First-principles data

With DFT (PBE), we obtain for Pb₂AlNbO₆ (space group P4/mmm) (+2% strain applied along the [110] axis) an atomic volume of 13 A^3/atom.
Calculations on Ca2PI (space group R-3m) (+1.2% uniaxial strain along [11-20]) with DFT (PBE) yield an atomic volume of 30 A^3/atom. In experiments on unstrained Ca2PI (R-3m), the volume is 29.75 Å³/atom (diffraction).
Calculations on SrCu₂O₃ (space group Cmmm) with DFT (PBEsol) yield an atomic volume of 13 A^3/atom.
With PET-OMAD-S (machine-learned potential), we obtain for ordered Ga₀.₅Al₀.₅Sb (space group P4̄m2) (P = 2 GPa) an atomic volume of 28 A^3/atom.
Calculations on Pt₃Zn₃Ge₂ (space group R3m) with PET-OMAD-S (machine-learned potential) yield an atomic volume of 16 A^3/atom.
With RPBE, we obtain for PbHfO2S (space group P4/mmm) an atomic volume of 18 A^3/atom.
Calculations on In₂GaAlO₆ (space group Cm) with MACE-MPA-0 (machine-learned potential) yield an atomic volume of 12 A^3/atom.
With DFT (LDA), we obtain for WMoGeSi₃ (space group P4mm) (-1% isotropic strain within the (001) plane) an atomic volume of 13 A^3/atom.